First-principles data

Sc at the Sn position in 4H-SnS₂ (1 of 8 replaced) was studied in HSE06+D3(BJ), where its computed largest gap near EF equals 1.339 eV and its computed energy of the lowest unoccupied state relative to the highest occupied state equals 0.000 eV. When undoped SnS2 (4-layer polytype, P63mc) is measured, the band gap is 2.22 eV (optical absorption).
Within rVV10, a neutral Se interstitial in AlSbSe4 (C2/m) (36-atom cell) is found to have an electronic density of states near the Fermi level (within about 0.4 eV) of 0.400 states/eV per atom.
Within PBEsol, the (112̄0) surface of LiDySe₂ (R3̄m) (4.0 Å thick film) is found to have a net magnetization of 1.2 μ_B/atom.
Within HSE06, Se substituting for Br in Ag2HgBr4 (I-42m) (1 in 20) is found to have a lattice parameter along the a axis of 6.140 Å, a c lattice constant of 12.42 Å, an average distance from the dopant site to its 3 nearest neighbors of 2.546 Å and a ΔV/V (per-atom volumes) of -2.511 %.
Hf₄IrCo₃ (R3̄m) was studied in r2SCAN, where its electronic density of states near the Fermi level (within about 0.4 eV) equals 0.427 states/eV per atom, its electron spin polarization in an energy window around EF equals 64.24 % and its largest local magnetic moment (spin contribution) equals 1.549 Bohr magnetons.
Within r2SCAN, WC-type MoN (P-6m2) is found to have a lattice parameter along the a axis of 2.862 Å and a c lattice constant of 2.841 Å. In experiments on it, a = 2.87, c = 2.81 Å (Bh).
The (100) surface of PdAg₃ (Pmmn) (7.0 Å thick film) was studied in EAM (force field), where its surface energy equals 1.0 J/m².
Within rVV10+U, NpSeO5 (P21/m) is found to have a largest local magnetic moment (spin contribution) of 0.814 Bohr magnetons.
Within N12, CaPdAlSi₂ (I4̄m2) is found to have an average volume per atom of 17 Å^3/atom.
InSiTe₃ (P3̄1m) was studied in rev-vdW-DF2, where its E_form equals -0.2 eV/atom.
Within PBEsol, Ag at the Cd position (next to 3 S and 1 Te) in Cd₂Zn₄S₃Te₃ (P3m1) (1 of 8 replaced) (remark: doubtful) is found to have a total magnetic moment per cell of 0.370 Bohr magnetons and a largest local magnetic moment (spin contribution) of 0.062 Bohr magnetons.
Within WC, Sr₂As₃P₃ (Cm) (remark: doubtful: it includes the strain energy of another functional's geometry) is found to have a ΔH_mix relative to SrP₃ (C2/m) and SrAs₃ (C2/m) of 32.65 meV/atom.
Within optPBE-vdW, Cs2KMoBr6 (Fm-3m) is found to have an average volume per atom of 38 Å^3/atom.
Within r2SCAN, a (010) thin film of MgPd₃P (ca. 8 Å thick, in the ordered crystal's own setting, outermost Mg sites occupied by Zn) is found to have an electronic density of states near the Fermi level (within about 0.2 eV) of 0.483 states/eV per atom.
Li at the Pd position (next to 4 Ag and 8 Pd) in HfPd₆Ag (P4/mmm) (1 of 24 replaced) was studied in PET-OMat-S (machine-learned potential), where its energy of substitution equals -0.7 eV.
Within r2SCAN, Ga at the Zn position (next to 3 S and 1 Se) in Zn₃S₂Se (P6₃mc) (1 of 24 replaced) is found to have a lattice parameter along the a axis of 3.884 Å, a c lattice constant of 19.11 Å, an average distance from the dopant site to its 4 nearest neighbors of 2.467 Å and a ΔV/V (per-atom volumes) of 0.914 %.
Within HSE06, RbTlIn₂I₄ (P2/m) is found to have a computed energy gap of 2.6 eV.
Within PBEsol, the (010) surface of MgCd₂Hg₂Te₅ (Imm2) (6.9 Å thick film) is found to have a surface energy of 0.3 J/m².
Within HSE06, Zr substituting for Ta in AgTaO3 (R-3c) (1 in 8) is found to have a computed largest gap near EF of 3.103 eV, a computed energy of the lowest unoccupied state relative to the highest occupied state of 0.000 eV and a largest local magnetic moment (spin contribution) of 0.062 Bohr magnetons.
A two-dimensional (2D) nanosheet of CaSb₂F₁₂ (P1̄) (thickness of 2 layers) was studied in rVV10, where its VBM depth below vacuum equals 10.8 eV.
The (110) surface of KTlSe₃ (Cmc2₁) (18.0 Å thick film) was studied in r2SCAN, where its computed energy gap equals 0.9 eV.
Within M06-HF, a neutral native Mg interstitial in MgCd₄SeTe₄ (Cm) (30-atom supercell) (remark: doubtful) is found to have a computed largest gap near EF of 4.552 eV.
A (101̄0) thin film of Rb₂LiCrI₆ (ca. 14 Å thick, in the ordered crystal's own setting, outermost I sites occupied by Br) was studied in HSE06, where its computed energy gap equals 2.1 eV.
Within MS-B86bl, Hf₆MnAs₂ (P6̄2m) (remark: doubtful: it includes the strain energy of another functional's geometry) is found to have an E_form of -0.6 eV/atom.
The (110) surface of Ba₃ZnN₂O (P4/mmm) (11.5 Å thick film) was studied in HISS, where its VBM depth below vacuum equals 3.0 eV.
Within PBEsol, a neutral B interstitial defect in Zr₃Pt₄Si₄ (Immm) (33-atom supercell) is found to have an electronic density of states near the Fermi level (within about 0.4 eV) of 0.369 states/eV per atom.
Within r2SCAN, the (112̄0) surface of Ti₄GaSn (P6̄m2) (6.9 Å thick film) is found to have a surface energy of 1.7 J/m².
PtPdCu₂ (Fm3̄m) was studied in r2SCAN, where its average volume per atom equals 13 Å^3/atom.
Within r2SCAN, Zr at the Pt position in Pt₂B (P6₃/mmc) (1 of 16 replaced) is found to have a lattice parameter along the a axis of 2.989 Å, a c lattice constant of 10.23 Å, an average distance from the dopant site to its 3 nearest neighbors of 2.631 Å and a ΔV/V (per-atom volumes) of 2.856 %.
Within r2SCAN+D3(BJ), a two-dimensional (2D) nanosheet of Nb₃VTe₈ (R3̄m) (thickness of 2 layers) (remark: not the ground state) is found to have a net magnetization of 0.2 μ_B/atom.
Within HSE06, Ag2CuPS4 (Aem2) is found to have a computed energy gap of 2.3 eV.
Within r2SCAN+rVV10, the (0001) surface of MgCoO₃ (R3̄) (9.0 Å thick film) is found to have a computed energy gap of 0.0 eV.